CaLaFe2O6 (P-1): theory against experiment

Volume: calculated: r2SCAN meta-GGA 11.46 Å³/atom | measured: 12.11 Å³/atom (diffraction)